Computed values

DFT (PBEsol) gives the niobium zirconium titanium oxide NbZrTi2O8 (space group P-4m2) a crystal density of 5.522 g/cm³, a mean nearest-neighbour distance of 1.971 angstrom, a cell length a of 3.467 angstrom, a unit-cell edge length c of 10.20 angstrom and an average distance from the Nb site to its 4 nearest neighbors of 1.958 angstrom. EAM (force field) predicts that the Fe-Co-Pd compound Fe2CoPd5 (space group P4/mmm) (remark: without LO-TO splitting) has a maximum zone-center phonon frequency (no LO-TO splitting) of 240 1/cm. TPSS gives Mn2PBr (space group P3m1) an electronic density of states at the Fermi level N(E_F) of 0.425 states/eV per atom, a ⟨v_F⟩ of 1.839 10⁵ m/s, a spin polarization near the Fermi level of -31.08 % and a maximum local spin moment of 3.753 μB. DFT (PBEsol) predicts that 4H-germanium carbide (space group P63mc) (+2% biaxial strain parallel to (0001)) has a V/N of 12 A^3/atom. PET-OMAD-S (machine-learned potential) predicts that 8H-silicon carbide ([0001] axis strained uniaxially by -3%) has a V/N of 10 A^3/atom. Experiment gives unstrained SiC (8-layer polytype, P63mc) a volume of 10.34 Å³/atom (diffraction). MACE-MPA-0 (machine-learned potential) predicts that the platinum palladium nickel silicide PtPdNi2Si4 (space group Pm) (+0.8% biaxial strain parallel to (010)) has a V/N of 14 A^3/atom. SCAN gives the titanium vanadium oxide TiVO4 (space group I-4m2) (initial structure: F222) (remark: doubtful: it includes the strain energy of another functional's geometry) a relative energy E_rel (reference: Pmn21 structure) of -38.22 meV per atom. DFT (PBEsol) predicts that the Ti-W-Al compound TiWAl (space group P-6m2) (under 7.5 GPa pressure) has an electronic density of states at the Fermi level N(E_F) of 0.438 states/eV per atom and a ⟨v_F⟩ of 5.222 10⁵ m/s. EAM (force field) predicts that the Pt-Cu-Al compound PtCuAl3 (space group P3m1) (-1% biaxial strain parallel to (0001)) (remark: doubtful: it relaxed to a cell whose proportions differ from the given one's by over 8%) has a V/N of 16 A^3/atom. optB86b-vdW predicts that Nb2CN (space group Imma) (remark: doubtful: it includes the strain energy of another functional's geometry) has a total energy with respect to the R-3m-ordered phase of 16.76 meV per atom. DFT (PBE) gives silicon (space group Ia-3) (-1% biaxial strain parallel to (001)) a crystal density of 2.564 g/cm³, a mean nearest-neighbour distance of 2.337 angstrom, a smallest first-neighbour distance of silicon of 2.337 angstrom, a maximum distance from Si to its first-shell neighbors of 2.387 angstrom and an ε_⊥ (normal to the (001) plane) of 0.497 %. When Si (Si-III (gamma), cubic, Ia-3) is measured, the density is 2.559 g/cm³ (metastable, after pressure release). DFT (PBEsol) gives the zinc gold gallium oxide ZnAuGaO4 (space group R3m) an E_form of -1.0 eV per atom.